Calculated properties

We ran PBEsol+DMFT on Co3Ir2Si5 in C2/m, #12 (uniaxial [100] strain of -0.8%) and found that its maximum dynamically screened moment of a d shell in the paramagnetic state is 0.218 μB, its largest instantaneous d-shell magnetic moment is 1.361 μB and its quasiparticle mass renormalization is 1.225.
We ran r2SCAN+rVV10 on PbS in P63mc (on the lattice of PbSe) and found that its mean nearest-neighbour distance is 2.718 Å and its average distance from the S site to its 3 nearest neighbors is 2.718 Å.
When ordered Zn0.875Hg0.125Se0.875Te0.125 in P3m1, #156 (uniaxial [0001] strain of -1%) is calculated with HSE06, the calculated VBM–CBM gap is 1.19 eV.
We ran PBEsol+DMFT on beta-Cr2N in P-31m and found that its maximum dynamically screened moment of a d shell in the paramagnetic state is 0.444 μB, its largest instantaneous d-shell magnetic moment is 2.060 μB and its quasiparticle mass renormalization is 1.529.
When SiCl4 in C2/c, #15 is calculated with rev-vdW-DF2, the conduction-band effective mass is 0.67 m₀.
We ran B1WC on RbKAgSb in P-6m2, #187 and found that its calculated VBM–CBM gap is 0.41 eV.
When Mn2Fe4CoNi5 in Pmm2 is calculated with PBEsol, the N(E) within ~0.4 eV of EF is 1.150 states/eV per atom, the spin polarisation near the Fermi level is 10.94 % and the highest spin magnetic moment among all atomic sites is 2.533 μB.
When C8H8N4O2 in P2_1/c, #14 (at 0.5 gigapascals) is calculated with LDA, the calculated minimum direct band gap is 4.367 eV.
When MgTaIr2 in P4/mmm, #123 is calculated with PBEsol+SOC, the ΔHf is -0.47 eV/atom.
When VIrRhCo in Pmmm, #47 (at 2 gigapascals) is calculated with r2SCAN+rVV10, the V/N is 12.5 Å^3/atom.
We ran r2SCAN+rVV10 on FeMnCo2Pt8 in P-31m and found that its V/N is 14.3 Å^3/atom.
We ran SOGGA11 on Np in P4/nmm, #129 ((001) biaxial strain, ε = +2.4%) and found that its V/N is 16.9 Å^3/atom. As measured, unstrained Np (Pnma) has a volume of 19.22 Å³/atom (diffraction).
We ran r2SCAN+rVV10 on ordered Sn1.5Ge1.5Cl8 in P1, #1 (uniaxial [100] strain of +4.5%) and found that its largest Ge–ligand distance in the first coordination shell is 2.505 Å and its mean transverse normal strain is -0.729 %.
We ran MACE-MPA-0 (machine-learned potential) on CoMo2Ni3GeSi5 in P4mm, #99 and found that its ΔHf is -0.29 eV/atom.
When Sr8AgN4 in R-3m, #166 is calculated with PET-OMAD-S (machine-learned potential), the lowest ω_opt(Γ) (< 0 if imaginary) is 44.80 cm^-1.
We ran EAM (force field) on PtNi in Pmmn, #59 (uniaxial [001] strain of +1%) and found that its V/N is 12.7 Å^3/atom.
When BaAg2GeSi in I4mm is calculated with HSE06, the N(E) within ~0.2 eV of EF is 0.310 states/eV per atom.
When BaCuTeO6 in P-31m, #162 is calculated with r2SCAN+D3(BJ) (remark: doubtful: it includes the strain energy of another functional's geometry), the ΔHf is -1.21 eV/atom.
We ran PET-OMat-S (machine-learned potential) on RuNi5 in Cmmm, #65 and found that its arithmetic mean of the Voigt and Reuss shear moduli is 90.67 GPa, its aggregate Young's modulus Y (VRH) is 235.2 GPa, its isotropic Poisson ratio (VRH) is 0.297, its polycrystalline longitudinal elastic wave velocity vl is 5.705 km s⁻¹, its transverse wave speed cT in a polycrystalline solid is 3.066 km s⁻¹ and its Debye temperature ΘD from the average sound velocity is 453.9 K.
When Hf2VS2Se4 in P-3m1, #164 (uniaxial [0001] strain of +0.8%) is calculated with r2SCAN+rVV10, the N(E) within ~0.2 eV of EF is 0.235 states/eV per atom, the spin polarisation near the Fermi level is 77.58 %, the highest spin magnetic moment among all atomic sites is 1.418 μB, the strain energy is 0.126 meV/atom and the σ_uniaxial (tensile > 0) is 0.253 GPa.
When Nb2Cr3Ru in R-3m, #166 is calculated with LDA, the N(E) within ~0.2 eV of EF is 1.548 states/eV per atom.
We ran PET-OMAD-S (machine-learned potential) on CdMg5S5Se in P3m1 and found that its V/N is 23.5 Å^3/atom.
When HgIn4P4S in R3m, #160 is calculated with HSE06, the calculated minimum direct band gap is 1.161 eV.
We ran PBEsol+U on BaCuCrF6 in C2, #5 and found that its highest spin magnetic moment among all atomic sites is 2.871 μB.